Mg2O7V2 (P-1, No. 2) (-1% [010] uniaxial strain) was studied in HISS (remark: doubtful: the cell isn't fully relaxed), where its volume per atom equals 11.9 Å^3/atom. Measurements on unstrained Mg2O7V2 (P-1) find a volume of 12.13 Å³/atom (diffraction).

Ag2AuNi (P4/mmm, No. 123) (under 4.5 GPa pressure) was studied in DFT (r2SCAN), where its volume change equals -2.996 %.

K2S3Si (C2/m, No. 12) was studied in PET-MAD-S 1.6 (machine-learned potential), where its lowest zone-center optical phonon frequency (negative if imaginary) equals 38.60 cm^-1.

ZrTaNbMoS8 (Pmm2) was studied in PBEsol+DMFT, where its largest long-lived d-shell local moment in the paramagnetic state equals 0.345 μ_B, its maximum instantaneous local moment of a d shell equals 1.762 μ_B and its quasiparticle mass renormalization equals 1.158.

Br5Cs2IMo (I4mm, No. 107) (constrained to the Rb2MoBr5I lattice) was studied in mBEEF, where its net spin moment equals 0.22 μ_B/atom.

Al4BiP3 (I-42m, No. 121) was studied in hybrid DFT (HSE06), where its volume per atom equals 22.8 Å^3/atom.

Within DFT-PBEsol, CoPt2 (Immm) (spins up-down-up-down) is found to have a net spin moment of 0.00 μ_B/atom.

Within hybrid DFT (HSE06), MgSSeZn (P6_3mc, No. 186) is found to have an E_form of -1.20 eV/atom.